DFT results

compound & space group & measured & functional & volume [Å³ per atom] \\
\hline
Cr3GaMn2S8 & R-3m, #166 & - & DFT (r2SCAN) & 19 \\
Al3C3Sc & Pnma, #62 & Al3C3Sc (P63/mmc): volume 11.68 Å³/atom (diffraction) & r2SCAN+rVV10 & 12 \\
2H-AlCuO2 & P6_3/mmc, #194 & volume 9.99 Å³/atom (diffraction) & DFT (PBEsol) & 10 \\
AlGeHSr & P3m1, #156 & - & DFT (r2SCAN) & 19 \\
C2ScZr3 & R-3m, #166 & - & DFT (r2SCAN) & 17 \\
LiO2Sc & I4_1/amd, #141 & - & hybrid DFT (HSE06) & 10 \\
Ge4HfTa2Y2 & P2_1/c, #14 & - & DFT (r2SCAN) & 19 \\
Cl2Se3Zn4 & P2_1, #4 & - & r2SCAN+rVV10 & 23 \\
Ba6Ge4K2Te5 & C2, #5 & - & r2SCAN+rVV10 & 38 \\
Al4Pd3 & R-3m, #166 & - & DFT (r2SCAN) & 15 \\
O3TiV & R3c, #161 & - & hybrid DFT (HSE06) & 10 \\
GaAlO3 & R-3 & - & DFT (r2SCAN) & 9 \\
Zn4Ta2O9 & P-3c1 & - & r2SCAN+rVV10 & 11 \\
Co5FeSc2Si2 & P4/mbm, #127 & - & DFT (r2SCAN) & 13 \\
Ca2PtSbSr2Te3 & P6_3/mmc, #194 & - & DFT (r2SCAN) & 32 \\
CuF3Hf15O45Sr16 & R3, #146 & - & DFT (r2SCAN) & 14 \\